Simulation summary

ZrSiSe (P4/nmm) | HSE06 | calculated bandgap energy 0.00 eV
Ag₂O₃ (Fdd2) | r2SCANh+D4 | calculated bandgap energy 1.44 eV
ordered Sn₂.₅Ge₀.₅C₂ (R3m), (112̄0) slab, 7.5 Å thick film | BLYP | calculated bandgap energy 0.41 eV
rock-salt MgS, (001) slab, 7.8 Å thick film | HSE06@PBE | calculated bandgap energy 3.81 eV
rutile GeO₂, (001) slab, 5.8 Å thick film | revTPSS | calculated bandgap energy 2.64 eV [measured: bulk GeO2 (rutile, P42/mnm): band gap 4.68 eV (10 K, optical absorption)]
ScInO₃ (R3̄) | PBEsol | calculated bandgap energy 2.99 eV
ilmenite-type ZnGeO3 (R-3), (11-20) surface, 5.0 Å film | PBE | calculated bandgap energy 1.92 eV
GaP | HSE06@PBE | calculated bandgap energy 2.34 eV [measured: band gap 2.24 eV (sphalerite, 298 K)]
SnO₂ (P3₂21) | HSE06@PBE | calculated bandgap energy 3.29 eV [measured: SnO2 (P42/mnm): band gap 3.47 eV (298 K)]
CdZn₄S₄Se (R3m), (112̄0) slab, 7.8 Å thick film | PBE | calculated bandgap energy 2.16 eV
Ge₂Sb₂Te₅ (Cm), (010) slab, 12.0 Å thick film | PBEsol | calculated bandgap energy 0.41 eV [measured: bulk Ge2Sb2Te5 (amorphous): optical gap 0.7 eV (Tauc gap, r = 2, approximate, Tauc plot)]
GaTe (R3m), free-standing 2D crystal, 3-layer-thick film | HSE06@PBE | calculated bandgap energy 1.03 eV [measured: GaTe (C2/m): band gap 1.67 eV (nanostructure, 4 layers, room-temperature photoluminescence peak)]
ZrCrRu2 (P4/mmm) | PBEsol | calculated bandgap energy 0.00 eV
pyrite CuS₂, (001) slab, 5.7 Å thick film | PBEsol | calculated bandgap energy 0.00 eV [measured: bulk CuS2 (Pa-3): band gap 0 eV (a metal, no gap)]
ordered Mg₀.₅Zn₀.₅O (Cm) | HSE06@PBE | calculated bandgap energy 3.71 eV [measured: Mg0.5Zn0.5O (alloy): band gap 4.5 eV (film)]
zinc-blende ZnS | PBE | calculated bandgap energy 2.03 eV [measured: band gap 3.7 eV (sphalerite, 0 K)]
chalcopyrite-type ZnSnP₂, (110) slab, 3.9 Å thick film | LDA | calculated bandgap energy 1.04 eV [measured: bulk ZnSnP2 (chalcopyrite, I-42d): band gap 1.6 eV]
ordered Hf₀.₅Ti₀.₅O₂ (P2₁/c), (010) slab, 9.5 Å thick film | LDA | calculated bandgap energy 2.83 eV [measured: Hf0.5Ti0.5O2 (orthorhombic, Pbcn): optical gap 3.42 eV (nanostructure, nanocrystalline sputtered film, allowed indirect transition, optical transmission)]
NbAlMo (P3m1), (11-20) surface, 11.3 Å film | revPBE | calculated bandgap energy 0.00 eV
ScInAlN₃ (I4mm) | PBEsol | calculated bandgap energy 0.82 eV
Al₅P₂As₂Sb (Imm2), (010) slab, 4.0 Å thick film | LAK | calculated bandgap energy 1.73 eV
BeCo₂Si (Fm3̄m), (110) slab, 3.8 Å thick film | LDA | calculated bandgap energy 0.00 eV
InAlO3 (Cc), (010) surface, 6.1 Å film | HSE06 | calculated bandgap energy 3.60 eV
PbSnSSe (P4/mmm) | PBEsol | calculated bandgap energy 0.00 eV